Calculated properties

PBE+D3(BJ) predicts that TiMoSSe₃ (P3m1) has a length of lattice vector a of 3.319 Å and a unit-cell parameter c of 24.74 Å.
r2SCAN+D3(BJ) predicts that Ag₇Au₅In₂Sn₂ (I4̄2m) has a DOS within ~0.4 eV of EF of 0.283 states/eV per atom.
MACE-MPA-0 (machine-learned potential) predicts that the FeB-type titanium monosilicide (001) surface (Pnma) (19.9 Å film) has a surface energy per unit area of 2.36 J m⁻².
DFT-PBEsol predicts that a neutral antimony vacancy (VSb) in barium metaantimonate (BaSb₂O₆) (P3̄1m) (27-atom cell) has a net spin magnetic moment per cell of 5 μ_B and a maximum local spin moment of 0.575 μ_B.
DFT (LDA) gives ordered Sn₀.₅Ge₀.₅S₂ (P2/m) a calculated energy band gap of 0.66 eV.
DFT-PBEsol gives a neutral lithium vacancy (VLi) in dilithium iron tetrachloride (Li₂FeCl₄) (Cmmm) (28-atom cell) a mean outward relaxation of the nearest neighbours around the defect of 0.037 Å and a largest host-atom relaxation distance of 0.143 Å.
DFT-PBEsol gives ordered ZnSe₀.₆Te₀.₄ (Imm2) a V/N of 24.5 Å³/atom.
Measurements on InAg3 (Pm-3m) find a volume of 17.79 Å³/atom (diffraction). optB88-vdW predicts that InAg3 (I4/mmm) has a V/N of 19.0 Å³/atom.
DFT-PBEsol predicts that neutral carbon at an interstitial site (Cᵢ) in L10 NiFe (under -4.5% of biaxial strain in the (001) plane, 32-atom cell) has a DOS within ~0.4 eV of EF of 0.921 states/eV per atom, a spin polarization ratio near the Fermi energy of -11.94 % and a net spin magnetic moment per cell of 43.28 μ_B.
DFT (LDA) predicts that the In₅NAs₄ (112̄0) surface (R3m) (4.2 Å film) has an ionization energy of 5.37 eV.
MACE-MPA-0 (machine-learned potential) predicts that a neutral carbon interstitial (Cᵢ) in Ti₃Ta₃Al₂C₄ (P3m1) (48-atom cell, from the pure elements) has a formation energy of 0.75 eV.
DFT-PBEsol gives Cs₂CuF₆ (Fm3̄m) (remark: doubtful: the average over energy may be far from the value at the Fermi level itself, and can even change the other way) a DOS within ~0.4 eV of EF of 0.342 states/eV per atom and a spin polarization ratio near the Fermi energy of 81.13 %.
hybrid DFT (HSE06) gives the SnPb₂SeTe₂ (101̄0) surface (P3̄m1) (15.4 Å film) a calculated Eg (direct) of 0.759 eV.
DFT-PBEsol predicts that germanium on the gallium site (Ge(Ga)) (4-fold site) in GaVC₂ (P3m1) (1 in 8) has a length of lattice vector a of 3.364 Å, a unit-cell parameter c of 9.402 Å, an average distance from the dopant site to its 4 nearest neighbors of 1.989 Å and a volume change per atom of -0.039 %.
DFT-PBEsol predicts that the melilite-type La₂Si₃N₄O₃ (100) surface (11.7 Å film) has an ionization energy of 4.10 eV.
DFT-PBEsol predicts that the W₅Mo₂ (100) surface (Fmmm) (4.7 Å film) has a surface energy per unit area of 4.08 J m⁻².